{"compound": "MoSn3S6Se2", "space_group": "C2/m", "method": "r2SCAN", "shortest Sn–neighbor distance in the first coordination shell [angstrom]": 2.593, "longest Sn–X distance (X = first-shell neighbor) [angstrom]": 2.706}
{"compound": "triiron tetraselenide", "space_group": "P63/m", "method": "LDA", "near-Fermi-level density of states (DOS, window half-width ≈ 0.4 eV) [states/eV per atom]": 0.984, "electron spin polarization in an energy window around E_F [%]": -30.71, "maximum local spin moment [μ_B]": 1.447, "lab value": "Fe3Se4 (monoclinic Cr3S4 type, C2/m): ordered moment 2.27 μB (powder, for Fe, 4.2 K, neutron diffraction)"}
{"compound": "strontium dioxide", "space_group": "I4/mmm", "system": "-1% uniaxial strain along [100]", "method": "r2SCAN+SOC", "calculated bandgap [eV]": 3.5}
{"compound": "LuWO4", "space_group": "Cmmm", "method": "PBEsol", "cell volume per atom [Å³ per atom]": 12}